First-principles data

Compound	Space group	System	Method	Result	experiment
Ge1 In1 Na1 O4	I-4	-	DD-RSH-CAM	calculated lowest direct band-gap energy E_dir 6.626 eV	-
Ac1 H6 Rh1	R-3m	-	RS-DDH+SOC	calculated lowest direct band-gap energy E_dir 3.554 eV	-
dibarium stannate	Pbam	-	DD-RSH-CAM	calculated lowest direct band-gap energy E_dir 5.281 eV	-
K3AlP2	Ibam	-	DFT-HSE06	calculated lowest direct band-gap energy E_dir 1.601 eV	-
B1 P1 Si2	I-42d	at 4 GPa	DD-r²SCANH	calculated lowest direct band-gap energy E_dir 0.937 eV	-
caesium lead bromide	I4/mcm	-	DFT-HSE06	calculated lowest direct band-gap energy E_dir 2.493 eV	-
Mg1 S2 Zn1	P3m1	-1.2% biaxial strain in the (0001) plane	DD-RSH-CAM	calculated lowest direct band-gap energy E_dir 4.452 eV	-
Cl2 Cs4 O1	I4/mmm	-	DD-RSH-CAM	calculated lowest direct band-gap energy E_dir 3.608 eV	-
Mo2S2SeTe	Cm	-2% biaxial strain in the (100) plane	HSEsol	calculated lowest direct band-gap energy E_dir 1.703 eV	-
As2 Be2 Mg1	P-3m1	-	GW (G₀W₀@r²SCAN)	calculated lowest direct band-gap energy E_dir 3.361 eV	-
Cu2 K2 S4 Th1	C2/m	-	HISS	calculated lowest direct band-gap energy E_dir 2.386 eV	band gap 2.17 eV (optical measurement)
Ga1 Na1 P2 S3 Se3	P1	-	mTASK	calculated lowest direct band-gap energy E_dir 2.843 eV	-
Hf1 N2 Zn1	P3m1	+3% uniaxial strain along [0001]	evGW0@r²SCAN	calculated lowest direct band-gap energy E_dir 3.378 eV	-
Cl1 I1 Mg1 O2 Pb1 Sr1	Cm	-	HISS+SOC	calculated lowest direct band-gap energy E_dir 3.977 eV; hole eff. mass (directional harmonic avg.) 0.834 m0	-
MgAgAs-type TiPtGe	-	-	optB86b-vdW	calculated lowest direct band-gap energy E_dir 1.737 eV	-
zircon-type bismuth vanadium tetraoxide	-	-	PBE0	calculated lowest direct band-gap energy E_dir 4.596 eV	-
Al2BiSbO8	Cmmm	-	MGGAC	calculated lowest direct band-gap energy E_dir 1.777 eV	-
CdIn2SnO6	R3	+1.5% uniaxial strain along [1-100]	RS-DDH	calculated lowest direct band-gap energy E_dir 3.052 eV	-
As1 Be2 P3 Si2	C2	-	DFT-HSE06	calculated lowest direct band-gap energy E_dir 1.766 eV; hole eff. mass (directional harmonic avg.) 0.281 m0	-
Br1 Cl5 Li2 Sr2	P1	on the lattice of Li2Ca2BrCl5	AM05	calculated lowest direct band-gap energy E_dir 5.274 eV	-
Ba1 N2 Se2 Sr4	C2/m	-	r²SCAN+D3(BJ)	calculated lowest direct band-gap energy E_dir 1.346 eV	-
Ga3 N7 Sc4	Immm	on the lattice of Sc4In3N7	HISS	calculated lowest direct band-gap energy E_dir 2.878 eV	-
S1 Se1 Zr1	P21/m	-	PBE0	calculated lowest direct band-gap energy E_dir 2.227 eV	-
Cu3 In1 O6 Y2	C2/m	-	MGGAC	calculated lowest direct band-gap energy E_dir 2.165 eV	-
Bi4 Ge1 Te7	P-3m1	+3% shear strain between [1-100] and [0001]	GLLB-SC	calculated lowest direct band-gap energy E_dir 1.015 eV	unstrained Bi4 Ge1 Te7 (P-3m1): band gap 0.21 eV (powder, temperature dependence of resistivity in the intrinsic region)
MgO	P3m1	on the lattice of ZnO	GW (G₀W₀@HSE06)	calculated lowest direct band-gap energy E_dir 6.795 eV	unstrained MgO (Fm-3m): band gap 7.7 eV (approximate)
Cd1 S2 Zn1	P-4m2	-	evGW@r²SCAN	calculated lowest direct band-gap energy E_dir 2.986 eV	-
C4 Si3 Ti1	Pmm2	+0.5% biaxial strain in the (001) plane	DFT-HSE06	calculated lowest direct band-gap energy E_dir 2.330 eV	-
Al2 As1 Ga1 In1 P3	Cm	-	HSE12s	calculated lowest direct band-gap energy E_dir 2.272 eV	-
Mg1 Te4 Zn3	P-43m	-3% biaxial strain in the (110) plane	DD-RSH-CAM	calculated lowest direct band-gap energy E_dir 2.623 eV	unstrained Mg1 Te4 Zn3 (alloy, F-43m): band gap 2.4 eV (UV-vis-NIR transmittance)
Li2O	Pnma	-0.5% uniaxial strain along [010]	DFT-HSE06	calculated lowest direct band-gap energy E_dir 7.559 eV	-
ScNaTe2	P-421m	on the lattice of ScAgTe2	DFT-HSE06	calculated lowest direct band-gap energy E_dir 1.269 eV	-